Calculated properties

2H-aluminum nitride, (11-20)-oriented surface, 11.0 Å thick film by HSE06 => calculated minimum direct band gap 4.176 eV; vs expt.: bulk AlN (2H, P63mc): band gap = 6.2 eV (300 K)
Pb2SSe [R-3m], (11-20)-oriented surface, 8.6 Å thick film by r²SCAN (remark: doubtful: it includes the strain energy of another functional's geometry) => specific surface energy 0.29 J/m^2
GeHfN8SiSn3 [Pm] by PBE => V/N 15.2 A^3/atom
Al3Co4Fe [Im-3m], Pt incorporated on the Fe sublattice (Pt_Fe), 1 of 4 replaced by PBEsol => density of states within about 0.4 eV of the Fermi energy 0.585 states/eV per atom, spin polarization near the Fermi level 11.49 %, total spin moment ms of the cell 17.37 μ_B, highest spin magnetic moment among all atomic sites 2.698 μ_B
Sr2SbCl [P3m1], neutral Sb vacancy, 36-atom cell by PBEsol => total spin moment ms of the cell 0.999 μ_B, highest spin magnetic moment among all atomic sites 0.018 μ_B
CsRbO6Cl2 [R3m] by GW (G₀W₀@PBEsol) => calculated band gap Eg 8.42 eV
ScGe2SbTe5 [P3m1] by rVV10 => lattice constant a 4.284 Å, lattice constant c 17.28 Å, calculated density 5.743 g cm⁻³, avg. NN distance rNN 2.963 Å, average nearest-neighbor distance around Ge (CN = 6) 3.058 Å
CaAg, (001) film, about 14 Å thick by PBEsol => work function 3.12 eV
cubic spinel cadmium indate, neutral H interstitial (H_i), 28-atom cell, μi = μi(pure element) by MS2 (remark: doubtful: it includes the strain energy of another functional's geometry) => formation enthalpy 0.59 eV
CuCrS2 (copper chromium disulfide) [R3m] by HSE06 => calculated band gap Eg 1.16 eV; vs expt.: CuCrS2 (R3m): band gap = 0.83 eV (nanostructure, UV-vis-NIR absorption)
AsIn3Sb2 [P3m1], (11-20)-oriented surface, 9.0 Å thick film by PBEsol => specific surface energy 0.43 J/m^2
MgS2SeZn2 [P3m1] by HSE06@PBE => calculated largest Eg near the Fermi energy 2.689 eV, calculated energy separation between the highest filled and lowest empty states 2.689 eV
N3Ti2Zr [P2/m], neutral Ti-site vacancy (V_Ti) (site 3 of 3), 24-atom cell, μi = μi(pure element) by LDA (remark: doubtful: it includes the strain energy of another functional's geometry) => formation enthalpy 5.00 eV
GaInTe2, two-dimensional structure by HSE06@PBE => calculated largest Eg near the Fermi energy 2.179 eV, calculated energy separation between the highest filled and lowest empty states 2.179 eV
LiS2Y [R-3m], (11-20)-oriented surface, 5.8 Å thick film by GLLB-SC => calculated band gap Eg 3.19 eV
Mo4SSe7 [Cm], sheet, 1 layer by HSE06@PBE => calculated band gap Eg 1.93 eV
AlGa3Te4, two-dimensional structure by PET-OMat-S+D3(BJ) (machine-learned potential) => formation energy per atom -0.16 eV/atom
Al3GaSb4 [P1], neutral Sb antisite on the Al site (Sb_Al) (site 3 of 3), supercell of 32 atoms by PBE => average outward breathing displacement of the defect's nearest neighbours 0.260 Å, largest displacement of a host atom 0.283 Å
PbSiN2 [P3m1], sheet, 3 layers by PBE+D3(BJ) => cleaving energy 0.61 J/m^2
BiLiO6Ti2 [R3] by SevenNet-l3i5 (machine-learned potential) => V/N 11.8 A^3/atom
Hf3Mo2WC3N3 [P31m] by PBEsol => V/N 11.0 A^3/atom
HfPRu [P31m], B incorporated on the P sublattice (B_P) (next to 6 Hf and 3 Ru), 1 of 9 replaced by PBEsol => density of states within about 0.4 eV of the Fermi energy 0.474 states/eV per atom
MoS2Te2W [Pm], two-dimensional structure, 2L by PBE+D3(BJ) => work function 4.78 eV
CGeSi2 [P63mc], neutral Si antisite on the C site (Si_C), supercell of 32 atoms by GFN1-xTB (tight binding) => density of states within about 0.4 eV of the Fermi energy 0.094 states/eV per atom
H2ZnO2 [P-3m1], sheet, 1 layer by PBE+D3(BJ) => cleaving energy 0.57 J/m^2
Cs2F5HMn [I4mm] by revPBE (remark: doubtful: it includes the strain energy of another functional's geometry) => formation energy per atom -2.18 eV/atom
CeS (cerium monosulfide) [Fm-3m] by MACE-MPA-0 (machine-learned potential) => formation energy per atom -2.04 eV/atom; vs expt.: formation enthalpy = -459.4 kJ/mol (298 K)
Br2ClCsGe [Cm], (010)-oriented surface, 4.0 Å thick film by HSE06@PBE => calculated minimum direct band gap 4.335 eV
NbS3SeW [Cm] by r2SCAN+D3(BJ) => formation energy per atom -1.05 eV/atom
fcc silver, (111)-oriented surface, 21.1 Å thick film by SCC-DFTB (tight binding) => specific surface energy 1.09 J/m^2; vs expt.: Ag (Fm-3m): mean surface energy = 1.14 J/m² (crystal-vapour)
In3SSe2 [Cm] by PBE+D3 => hole effective mass (harmonic mean over directions) 0.207 mₑ
Al2PAs [P-4m2], (100) surface, 17.9 Å film by LDA (remark: doubtful: it includes the strain energy of another functional's geometry) => specific surface energy 1.00 J/m^2